Calculated properties

| compound | space group | system | method | remark | result | measured |
|---|---|---|---|---|---|---|
| YScInN₃ | Cmcm | - | PBEsol | - | formation energy per atom -1.42 eV/atom | - |
| Ge7Si | Pmm2 | - | HSE06 | doubtful: the step to a band edge, which was taken from another method's bands, may not hold here | calculated energy gap 0.80 eV | - |
| PbCdS₂ | P3m1 | - | LDA | - | formation energy per atom -0.50 eV/atom | - |
| WSTe | R3m | - | HSE06@PBE | - | calculated direct gap Eg,dir 2.071 eV | - |
| LuYAl₂O₆ | R32 | - | PBE | - | calculated energy gap 5.35 eV | - |
| Hf3Co2Si3 | Cmcm | +2% biaxial strain in the (001) plane | PBE | - | a 3.909 Å; length of lattice vector b 10.17 Å; c 12.65 Å; density 9.743 g/cc; average nearest-neighbor distance 2.475 Å; minimum distance from Si to its nearest neighbors 2.302 Å | - |
| TiVO₄ | I4̄m2 | (110) biaxial strain, ε = +0.75% | PBE | - | calculated energy gap 0.00 eV | - |
| ordered AlTa₀.₅Nb₀.₅N₂O | P1 | - | GW (G0W0 from PBE) | - | calculated energy gap 4.46 eV | - |
| PbZnSeTe | R3m | - | LDA | - | formation energy per atom -0.28 eV/atom | - |
| PbGeSe₃ | R3m | - | rev-vdW-DF2 | - | density 6.937 g/cc; average nearest-neighbor distance 2.753 Å; a 3.930 Å; c 27.75 Å; mean Ge-site bond distance (CN = 6) 2.717 Å | - |
| Cu4CoNiSn2 | Amm2 | -1.2% uniaxial strain along [001] | PBE | - | largest Cu–ligand distance in the first coordination shell 2.842 Å; average transverse strain 0.396 % | - |
| RuVO₄ | Cmmm | (001)-plane biaxial strain: +1%, cell clamped out of plane | LDA | - | density of states within about 0.2 eV of the Fermi energy 0.584 states/eV per atom | - |
| RuSi₂ | Fm3̄m | - | rSCAN | - | density of states within about 0.2 eV of the Fermi energy 0.695 states/eV per atom; average Fermi velocity 6.088 10⁵ m/s | - |
| rutile NbO₂ | - | - | LDA | - | density 6.044 g/cc; average nearest-neighbor distance 1.998 Å; a 4.887 Å; c 2.874 Å; mean Nb-site bond distance (CN = 6) 2.030 Å | density = 5.9 g/cm³ (rutile type), a = 4.84, c = 2.99 Å (rutile type, powder) |
| Sc₂GaAlS₅O | Cm | - | PBEsol | - | first-shell ⟨d⟩ at the Sc site 2.479 Å | - |
| AlSb | F4̄3m | - | LAK | - | V/N 30.8 Å3/atom | volume = 28.86 Å³/atom (diffraction) |